DFT results

When Y$_2$FeAlO$_6$ in P2$_1$/c is calculated with r2SCAN+U, the maximum phonon wavenumber is 705 cm-1, the average phonon wavenumber is 369 cm-1, the Debye temperature Θ$_D$ based on the mean phonon frequency ⟨ω⟩ is 708 K, the width of the largest phonon bandgap is 27 cm-1, the zero-point energy correction is 68.6 meV per atom and the isochoric specific heat capacity (298 K) is 0.530 J g⁻¹ K⁻¹.

When Rb$_6$AlSb$_3$ in P2$_1$/m is calculated with r2SCAN+rVV10, the maximum phonon wavenumber is 339 cm-1, the maximum longitudinal phonon frequency at the Gamma point is 339 cm-1, the average phonon wavenumber is 88 cm-1, the Debye temperature Θ$_D$ based on the mean phonon frequency ⟨ω⟩ is 168 K, the width of the largest phonon bandgap is 109 cm-1 and the zero-point energy correction is 16.3 meV per atom.

We ran r2SCAN+rVV10 on Ba$_4$HfS$_6$ in R$\bar{3}$c and found that its maximum phonon wavenumber is 328 cm-1, its average phonon wavenumber is 158 cm-1, its Debye temperature Θ$_D$ based on the mean phonon frequency ⟨ω⟩ is 303 K, its width of the largest phonon bandgap is 24 cm-1, its zero-point energy correction is 29.4 meV per atom and its isochoric specific heat capacity (298 K) is 0.281 J g⁻¹ K⁻¹.

When Li2ZnCl4 in Fd-3m is calculated with DFT (r2SCAN), the maximum phonon wavenumber is 368 cm-1, the maximum longitudinal phonon frequency at the Gamma point is 368 cm-1, the average phonon wavenumber is 185 cm-1, the Debye temperature Θ$_D$ based on the mean phonon frequency ⟨ω⟩ is 355 K, the width of the largest phonon bandgap is 8 cm-1 and the zero-point energy correction is 34.4 meV per atom.

We ran DFT (r2SCAN) on Hf$_2$NbC$_3$ in P$\bar{3}$m1 and found that its maximum phonon wavenumber is 710 cm-1, its average phonon wavenumber is 369 cm-1, its Debye temperature Θ$_D$ based on the mean phonon frequency ⟨ω⟩ is 708 K, its width of the largest phonon bandgap is 211 cm-1, its zero-point energy correction is 68.6 meV per atom and its isochoric specific heat capacity (298 K) is 0.230 J g⁻¹ K⁻¹.

We ran DFT (r2SCAN) on Li$_2$Sn(OH)$_6$ in P2$_1$/c and found that its maximum phonon wavenumber is 3633 cm-1, its maximum longitudinal phonon frequency at the Gamma point is 3633 cm-1, its average phonon wavenumber is 907 cm-1, its Debye temperature Θ$_D$ based on the mean phonon frequency ⟨ω⟩ is 1740 K, its width of the largest phonon bandgap is 2290 cm-1 and its zero-point energy correction is 168.6 meV per atom.

In experiments on YNi2 (F-43m), the Debye temperature is 295 K (polycrystal, calorimetric, Cp/T against T² below 4 K). When YNi2 in Fd-3m is calculated with DFT (r2SCAN), the maximum phonon wavenumber is 251 cm-1, the average phonon wavenumber is 160 cm-1, the Debye temperature Θ$_D$ based on the mean phonon frequency ⟨ω⟩ is 308 K, the width of the largest phonon bandgap is 0 cm-1, the zero-point energy correction is 29.8 meV per atom and the isochoric specific heat capacity (298 K) is 0.344 J g⁻¹ K⁻¹.

When CuSeO$_4$ in Pnma is calculated with DFT (r2SCAN), the maximum phonon wavenumber is 951 cm-1, the maximum longitudinal phonon frequency at the Gamma point is 951 cm-1, the average phonon wavenumber is 387 cm-1, the Debye temperature Θ$_D$ based on the mean phonon frequency ⟨ω⟩ is 742 K, the width of the largest phonon bandgap is 142 cm-1 and the zero-point energy correction is 71.9 meV per atom.

When CaSn$_2$S$_5$ in Pmmn is calculated with r2SCAN+rVV10, the maximum phonon wavenumber is 427 cm-1 and the maximum longitudinal phonon frequency at the Gamma point is 427 cm-1.

When YBO$_3$ in R$\bar{3}$c is calculated with DFT (r2SCAN), the maximum phonon wavenumber is 1370 cm-1, the maximum longitudinal phonon frequency at the Gamma point is 1370 cm-1, the average phonon wavenumber is 503 cm-1, the Debye temperature Θ$_D$ based on the mean phonon frequency ⟨ω⟩ is 964 K, the width of the largest phonon bandgap is 278 cm-1 and the zero-point energy correction is 93.5 meV per atom.

We ran r2SCAN+U on SrV10O15 in Cmce and found that its maximum phonon wavenumber is 672 cm-1, its maximum longitudinal phonon frequency at the Gamma point is 672 cm-1, its average phonon wavenumber is 374 cm-1, its Debye temperature Θ$_D$ based on the mean phonon frequency ⟨ω⟩ is 718 K, its width of the largest phonon bandgap is 0 cm-1 and its zero-point energy correction is 69.6 meV per atom.

We ran DFT (r2SCAN) on Tb$_3$FeGaS$_7$ in P6$_3$ and found that its maximum phonon wavenumber is 398 cm-1, its maximum longitudinal phonon frequency at the Gamma point is 398 cm-1, its average phonon wavenumber is 194 cm-1, its Debye temperature Θ$_D$ based on the mean phonon frequency ⟨ω⟩ is 372 K, its width of the largest phonon bandgap is 50 cm-1 and its zero-point energy correction is 36.1 meV per atom.

We ran r2SCAN+U on AgCoIrF$_6$ in P$\bar{3}$1c and found that its maximum phonon wavenumber is 526 cm-1, its average phonon wavenumber is 261 cm-1, its Debye temperature Θ$_D$ based on the mean phonon frequency ⟨ω⟩ is 500 K, its width of the largest phonon bandgap is 48 cm-1, its zero-point energy correction is 48.5 meV per atom and its isochoric specific heat capacity (298 K) is 0.404 J g⁻¹ K⁻¹.

When Au4SnP10 in R3m is calculated with DFT (r2SCAN), the maximum phonon wavenumber is 495 cm-1, the average phonon wavenumber is 241 cm-1, the Debye temperature Θ$_D$ based on the mean phonon frequency ⟨ω⟩ is 463 K, the width of the largest phonon bandgap is 44 cm-1, the zero-point energy correction is 44.9 meV per atom and the isochoric specific heat capacity (298 K) is 0.266 J g⁻¹ K⁻¹.

When AlPS$_4$ in P222 is calculated with r2SCAN+rVV10, the maximum phonon wavenumber is 604 cm-1 and the maximum longitudinal phonon frequency at the Gamma point is 604 cm-1.

When KCu(CO3)F in Pmc21 is calculated with DFT (r2SCAN), the maximum phonon wavenumber is 1587 cm-1, the maximum longitudinal phonon frequency at the Gamma point is 1587 cm-1, the average phonon wavenumber is 448 cm-1, the Debye temperature Θ$_D$ based on the mean phonon frequency ⟨ω⟩ is 860 K, the width of the largest phonon bandgap is 277 cm-1 and the zero-point energy correction is 83.4 meV per atom.

We ran DFT (r2SCAN) on NaSCN in Pnma and found that its maximum phonon wavenumber is 2139 cm-1, its maximum longitudinal phonon frequency at the Gamma point is 2139 cm-1, its average phonon wavenumber is 416 cm-1, its Debye temperature Θ$_D$ based on the mean phonon frequency ⟨ω⟩ is 798 K, its width of the largest phonon bandgap is 1283 cm-1 and its zero-point energy correction is 77.3 meV per atom.

We ran DFT (r2SCAN) on Sc$_4$OsCl$_4$ in C2/c and found that its maximum phonon wavenumber is 346 cm-1, its average phonon wavenumber is 185 cm-1, its Debye temperature Θ$_D$ based on the mean phonon frequency ⟨ω⟩ is 355 K, its width of the largest phonon bandgap is 0 cm-1, its zero-point energy correction is 34.4 meV per atom and its isochoric specific heat capacity (298 K) is 0.408 J g⁻¹ K⁻¹.

When ErCl3 in C2/m is calculated with r2SCAN+rVV10, the maximum phonon wavenumber is 285 cm-1, the maximum longitudinal phonon frequency at the Gamma point is 282 cm-1, the average phonon wavenumber is 157 cm-1, the Debye temperature Θ$_D$ based on the mean phonon frequency ⟨ω⟩ is 301 K, the width of the largest phonon bandgap is 77 cm-1 and the zero-point energy correction is 29.2 meV per atom.

When ScSi$_4$B$_{18}$C in C2/m is calculated with DFT (r2SCAN), the maximum phonon wavenumber is 1126 cm-1, the average phonon wavenumber is 631 cm-1, the Debye temperature Θ$_D$ based on the mean phonon frequency ⟨ω⟩ is 1211 K, the width of the largest phonon bandgap is 58 cm-1, the zero-point energy correction is 117.4 meV per atom and the isochoric specific heat capacity (298 K) is 0.830 J g⁻¹ K⁻¹.

When Mg$_2$MnAsO$_6$ in P1 is calculated with r2SCAN+U, the maximum phonon wavenumber is 756 cm-1, the maximum longitudinal phonon frequency at the Gamma point is 756 cm-1, the average phonon wavenumber is 410 cm-1, the Debye temperature Θ$_D$ based on the mean phonon frequency ⟨ω⟩ is 786 K, the width of the largest phonon bandgap is 18 cm-1 and the zero-point energy correction is 76.2 meV per atom.

We ran r2SCAN+U on Ca$_2$BiCrO$_6$ in P2$_1$/m and found that its maximum phonon wavenumber is 669 cm-1, its average phonon wavenumber is 323 cm-1, its Debye temperature Θ$_D$ based on the mean phonon frequency ⟨ω⟩ is 621 K, its width of the largest phonon bandgap is 0 cm-1, its zero-point energy correction is 60.2 meV per atom and its isochoric specific heat capacity (298 K) is 0.457 J g⁻¹ K⁻¹.

We ran r2SCAN+U on Mg$_{31}$NiO$_{32}$ in Pm$\bar{3}$m and found that its maximum phonon wavenumber is 700 cm-1, its maximum longitudinal phonon frequency at the Gamma point is 697 cm-1, its average phonon wavenumber is 400 cm-1, its Debye temperature Θ$_D$ based on the mean phonon frequency ⟨ω⟩ is 767 K, its width of the largest phonon bandgap is 0 cm-1 and its zero-point energy correction is 74.3 meV per atom.

When CaRu$_2$O$_6$ in P$\bar{3}$1m is calculated with DFT (r2SCAN), the maximum phonon wavenumber is 666 cm-1, the maximum longitudinal phonon frequency at the Gamma point is 655 cm-1, the average phonon wavenumber is 369 cm-1, the Debye temperature Θ$_D$ based on the mean phonon frequency ⟨ω⟩ is 707 K, the width of the largest phonon bandgap is 82 cm-1 and the zero-point energy correction is 68.6 meV per atom.